[GGA-PBEsol] Si2CSn (space group Fmm2), ε_[001] = -1%, uniaxial: volume = 18.5 Å³/atom
[GGA-PBE] HfNiGe (space group F-43m): bulk modulus = 145 GPa
[GGA-PBEsol] In2AlP2As (space group I-4m2): bulk modulus = 69 GPa
[GGA-PBE] scheelite strontium tungstate (space group I41/a): volume = 15.3 Å³/atom
[r2SCAN meta-GGA] TaNbC (space group P3m1): elastic Debye temperature = 469.1 K
[PET-OMat-S (machine-learned potential)] lithium carbodiimide (space group I4/mmm): energy of formation = -0.77 eV/atom
[MACE-MPA-0+D3(BJ) (machine-learned potential)] aluminum nitride, ε_[1-100] = +2.4%, uniaxial: volume = 10.5 Å³/atom; vs measured: unstrained AlN (P63mc): volume 10.43 Å³/atom (diffraction)
[GGA-PBE] rock-salt MgSe (space group Fm-3m): elastic constant C44 = 42.32 GPa, Poisson's ratio (Hill average) = 0.222, longitudinal speed of sound in a polycrystal = 5.324 km/s, transverse speed of sound in a polycrystal = 3.183 km/s, elastic Debye temperature = 380.8 K
[GGA-PBEsol] tantalum mononitride (space group P63/mmc): density of states within about 0.2 eV of the Fermi level = 0.167 states/eV per atom, mean Fermi velocity = 4.414 10⁵ m/s, Drude plasma energy (mean over directions) = 3.032 eV, Drude plasma energy (in the basal plane) = 2.701 eV, Drude plasma energy (along c) = 3.604 eV, resistivity times mean free path, ρλ (mean over directions) = 26.28 10⁻¹⁶ Ω m²
[r2SCAN meta-GGA] BPSe4 (space group I-4): hole mass (harmonic mean over directions) = 0.407 m_e
[GGA-PBEsol] CsCl-type ScRu (remark: doubtful: the k-mesh, or the interpolation on it, may be too coarse): phonon-limited resistivity at 300 K = 7.9 μΩ cm
[GGA-PBE] MoCu (space group P4/mmm): density of states within about 0.2 eV of the Fermi level = 0.721 states/eV per atom, mean Fermi velocity = 5.550 10⁵ m/s